As measured, V2B3 (Cmcm) has a = 3.06, b = 18.429, c = 2.984 Å (diffraction, on the paper's own axes).
Q: What does r2SCAN meta-GGA give for V₂B₃ (Cmcm, no. 63) (with b the longest axis and c the shortest)?
A: The lattice parameter a is 3.022 Å, the b lattice parameter is 18.333 Å and the cell length c is 2.969 Å.

Q: What does DFT (PBEsol) give for layered hexagonal (held flat) AlN with Sc on 16.7% of the cation sites, with the dopants confined to every second basal plane (stress-free, Al40Sc8N48 cell)?
A: The lattice parameter a is 3.370 Å and the cell length c is 4.210 Å.

Task: estimate the r2SCAN meta-GGA result for cubic rocksalt (B1) Al₀.₇₅Sc₀.₂₅N doped with titanium on 12.5% of the cation sites, charge-balanced by vacancies on 4.17% of the cation sites (cell and ions relaxed to zero stress, single Al₂₈Sc₁₂Ti₆N₄₈ SQS cell) (remark: not checked against measurements).
Answer: lattice parameter a 4.205 Å

Task: estimate the r2SCAN+rVV10 result for wurtzite AlN with Ca on 25% of the cation sites and Ta on 12.5% of the cation sites (stress-free, one quasi-random Al30Ca12Ta6N48 cell) (remark: not checked against measurements).
Answer: lattice parameter a 3.316 Å and cell length c 5.171 Å